Formula	Space group	System	Method	Remark	Result	expt.
CoO₄Ru₂	Fd3̄m, cubic	-	r2SCAN+U	-	heat of formation -1.08 eV atom⁻¹	-
Th2TaIr5O2	I4/mmm	-	r2SCAN	-	V/N 17.2 A^3/atom	-
B₃Fe₅Mn	C2/m, monoclinic	-	r2SCAN	-	maximum local magnetic moment 2.95 Bohr magnetons; magnetisation μ0M 1.95 T; magnitude of the spin polarisation P at the Fermi energy 36 %; ferromagnetic stabilization energy relative to the lowest competing magnetic order 18 meV per magnetic atom	-
Si₂Sr	P6₃mc, hexagonal	-	r2SCAN+rVV10	-	heat of formation -0.30 eV atom⁻¹	Si2Sr (I41/amd): formation enthalpy -120.9 kJ/mol (298 K, Knudsen effusion mass spectrometry and weight loss)
GaMn₂N	P6₃/mmc, hexagonal	-	PBEsol	-	shear modulus 95 GPa; Young's modulus 245 GPa	-
V6InSn	Pm-3	-	r2SCAN	-	calculated E_gap 0.00 eV	-
Cu₂O₅Ti	P1, triclinic	-	r2SCAN	-	V/N 11.2 A^3/atom	-
GeRh₂S₅	Pnnm, orthorhombic	-	r2SCAN+rVV10	-	net magnetization 0.00 Bohr magnetons per atom	-
B₄Lu₂O₉	C2, monoclinic	-	r2SCAN	-	net magnetization 0.00 Bohr magnetons per atom	-
LaO₆Sc₂Y	P4₂mc, tetragonal	-	r2SCAN	-	V/N 12.9 A^3/atom	-
GaS₃Sr	Cmmm, orthorhombic	-	r2SCAN	-	net magnetization 0.00 Bohr magnetons per atom	-
MnRu3Si4	R3	-	r2SCAN	-	maximum local magnetic moment 3.48 Bohr magnetons; magnetisation μ0M 0.35 T; magnitude of the spin polarisation P at the Fermi energy 17 %; ferromagnetic stabilization energy relative to the lowest competing magnetic order 4 meV per magnetic atom	-
MoN₄SrZn₂	P4/nmm, tetragonal	-	r2SCAN	-	heat of formation -0.42 eV atom⁻¹	-
Br₂I₂Ir	P1̄, triclinic	-	r2SCAN+rVV10	-	mass density 6.19 g/cc; E_hull (compound itself excluded from the hull) 14 meV atom⁻¹; E_coh per atom 2.94 eV atom⁻¹	-
Cr₂Fe₃Mn₃Ti₃Zr	P3m1, trigonal	(101̄1)-oriented surface	r2SCAN	-	surface energy 2.35 J/m2	-
Al₈Fe₅	P4/mmm, tetragonal	-	r2SCAN	the magnetic order is undecided	net magnetization 0.16 Bohr magnetons per atom	-
FeNi4Sn4	P63/mmc	-	r2SCAN	-	net magnetization 0.00 Bohr magnetons per atom	-
güggenite (Cu₂MgO₃)	-	-	r2SCAN	-	calculated min. direct gap 1.39 eV	band gap 1.0 eV
CCr₂N	P6₃/mmc, hexagonal	-	r2SCAN	-	heat of formation -0.27 eV atom⁻¹	-
Fe₄Sb₄TaTi₃	P4̄3m, cubic	-	r2SCAN	-	maximum local magnetic moment 1.68 Bohr magnetons; magnetisation μ0M 0.16 T; magnitude of the spin polarisation P at the Fermi energy 100 %	-
Zn2PN3	Cmc21	-	diffusion Monte Carlo on cohesion (with LDA's fixed nodes)	-	cohesive energy E_coh from diffusion quantum Monte Carlo 4.01 eV atom⁻¹	-
CuO₃Si	Pmma, orthorhombic	-	r2SCAN+U	-	mass density 4.01 g/cc	-
ordered Zr₀.₅Ti₁.₅MoFe₆	P6̄2m, hexagonal	-	r2SCAN	-	bulk modulus B 155 GPa	-
CdMg₅O₆	C2/m, monoclinic	-	r2SCAN	-	heat of formation -2.63 eV atom⁻¹	-